PbHg2SeTe2 [Imm2, #44] by r2SCAN -> D_calc 7.027 g cm⁻³, mean distance to the closest neighbouring atom 2.826 Å, lattice parameter a 4.617 Å, unit-cell parameter b 4.756 Å, lattice constant c 20.29 Å, average distance from the Hg site to its 4 nearest neighbors 2.819 Å
ordered Al0.5Ga0.5N [P3m1, #156] by PBEsol -> D_calc 4.741 g cm⁻³, mean distance to the closest neighbouring atom 1.909 Å, lattice parameter a 3.146 Å, lattice constant c 5.096 Å, average distance from the Al site to its 4 nearest neighbors 1.904 Å
NbW2Ga6 [C222] by PBEsol -> D_calc 10.54 g cm⁻³, mean distance to the closest neighbouring atom 2.615 Å, lattice parameter a 4.895 Å, unit-cell parameter b 8.446 Å, lattice constant c 6.695 Å, average distance from the Ga site to its 10 nearest neighbors 2.751 Å
LaSc2In2N5 [R3m, #160] by PBE -> D_calc 6.536 g cm⁻³, mean distance to the closest neighbouring atom 2.338 Å, lattice parameter a 3.383 Å, lattice constant c 40.65 Å, average distance from the La site to its 6 nearest neighbors 2.517 Å
MgRuO3 [Pnma] by PBE -> D_calc 5.636 g cm⁻³, mean distance to the closest neighbouring atom 1.992 Å, lattice parameter a 5.274 Å, unit-cell parameter b 7.553 Å, lattice constant c 5.130 Å, min. NN distance for Ru 1.982 Å
Sn3C3Si2 [P3m1, #156] by PBE -> D_calc 5.592 g cm⁻³, mean distance to the closest neighbouring atom 2.078 Å, lattice parameter a 3.220 Å, lattice constant c 14.83 Å, average distance from the C site to its 4 nearest neighbors 1.943 Å
zinc blende indium(III) antimonide, +2% (001) biaxial strain by PBEsol -> D_calc 5.569 g cm⁻³, mean distance to the closest neighbouring atom 2.841 Å, shortest In nearest-neighbour distance 2.841 Å, first-shell In bond distance (max.) 2.841 Å, strain perpendicular to the (001) plane -2.243 % [measured: unstrained InSb (zincblende, F-43m): density = 5.7751 g/cm³ (300 K)]
cadmium tin phosphide chalcopyrite by r2SCAN -> D_calc 4.765 g cm⁻³, mean distance to the closest neighbouring atom 2.537 Å, lattice parameter a 5.934 Å, lattice constant c 11.60 Å, average distance from the Sn site to its 4 nearest neighbors 2.522 Å [measured: density = 4.85 g/cm³ (chalcopyrite, 298 K, X-ray), a = 5.9, c = 11.52 Å]
Ga3AlAs3Bi [Amm2, #38] by r2SCAN -> D_calc 5.580 g cm⁻³, mean distance to the closest neighbouring atom 2.491 Å, lattice parameter a 4.125 Å, unit-cell parameter b 8.267 Å, lattice constant c 11.69 Å, average distance from the Bi site to its 4 nearest neighbors 2.643 Å
YAlO3 [R-3c] by PBEsol -> D_calc 5.405 g cm⁻³, mean distance to the closest neighbouring atom 1.957 Å, lattice parameter a 5.260 Å, lattice constant c 12.61 Å, min. NN distance for Al 1.889 Å [measured: YAlO3 (orthorhombic, Pnma): density = 5.35 g/cm³ (single crystal, undoped)]
SnGeSe2 [Pmn21] by rVV10 -> D_calc 5.381 g cm⁻³, mean distance to the closest neighbouring atom 2.716 Å, lattice parameter a 4.085 Å, unit-cell parameter b 11.52 Å, lattice constant c 4.580 Å, average distance from the Se site to its 3 nearest neighbors 2.734 Å
Cs2CuBiCl6 [P4/mmm] by PBEsol -> D_calc 4.306 g cm⁻³, mean distance to the closest neighbouring atom 2.731 Å, lattice parameter a 5.341 Å, lattice constant c 10.15 Å, average distance from the Cl site to its 2 nearest neighbors 2.626 Å
NaTaS3 [R3c, #161] by PBE -> D_calc 4.603 g cm⁻³, mean distance to the closest neighbouring atom 2.414 Å, lattice parameter a 6.686 Å, lattice constant c 16.78 Å, average distance from the Na site to its 6 nearest neighbors 2.913 Å
LiGaSSe [P3m1] by PBE+D3(BJ) -> D_calc 3.718 g cm⁻³, mean distance to the closest neighbouring atom 2.405 Å, lattice parameter a 3.866 Å, lattice constant c 12.95 Å, average distance from the Li site to its 4 nearest neighbors 2.404 Å
HfNbSi2 [Pmmm, #47] by PBEsol -> D_calc 8.409 g cm⁻³, mean distance to the closest neighbouring atom 2.644 Å, lattice parameter a 3.675 Å, unit-cell parameter b 3.803 Å, lattice constant c 4.628 Å, average distance from the Hf site to its 12 nearest neighbors 2.865 Å
LiYInP2 [Pmmm] by PBEsol -> D_calc 4.860 g cm⁻³, mean distance to the closest neighbouring atom 2.620 Å, lattice parameter a 3.799 Å, unit-cell parameter b 3.887 Å, lattice constant c 6.307 Å, average distance from the In site to its 8 nearest neighbors 2.745 Å